| Formula | Space group | Case | Theory | Remark | Valence band maximum below the vacuum level [eV] | measured |
|---|---|---|---|---|---|---|
| Bi2InSbS2Te4 | Pm | sheet, 2 layers | HSE06@PBE | doubtful | 5.10 | - |
| InSb3Se2Te4 | Pm | sheet, 2 layers | PBEsol+D3(BJ) | doubtful | 4.59 | - |
| Br6PbZr | P312 | atomically thin sheet, thickness 1 layer | HSE06@PBE | - | 7.53 | - |
| SnGeBi3SbSe8 | - | sheet | DFT (LDA) | doubtful | 5.64 | - |
| ordered PtS0.5SeTe0.5 | P3m1 | atomically thin sheet, thickness 1 layer | PW91 | doubtful | 5.11 | - |
| HfNiSi | F-43m | (110) surface, 8.1 Å thick film | RPBE | - | 3.83 | - |
| wurtzite InN | - | (10-10) surface, 15.5 Å thick film | optB88-vdW | - | 5.28 | - |
| S2Zr | P21/c | (010) surface, 9.5 Å thick film | DFT (PBEsol) | - | 4.14 | S2Zr (P-3m1): ionisation energy 6.9 eV (single crystal, (001) face, photoemission threshold) |
| zinc-blende AsGa | F-43m | (110) surface, 14.3 Å thick film | DFT (PBEsol) | - | 4.86 | ionisation energy 5.5 eV (zinc blende, single crystal, (110) face, cleaved in UHV) |
| ClIn | Cmcm | (001) surface, 11.2 Å thick film | rSCAN | - | 5.27 | - |
| AlAs3GaIn | Imm2 | (010) surface, 4.1 Å thick film | PBE0@PBE | - | 5.99 | - |
| AuRbS | Cmcm | (100) surface, 16.5 Å thick film | hybrid DFT (HSE06) | - | 4.85 | - |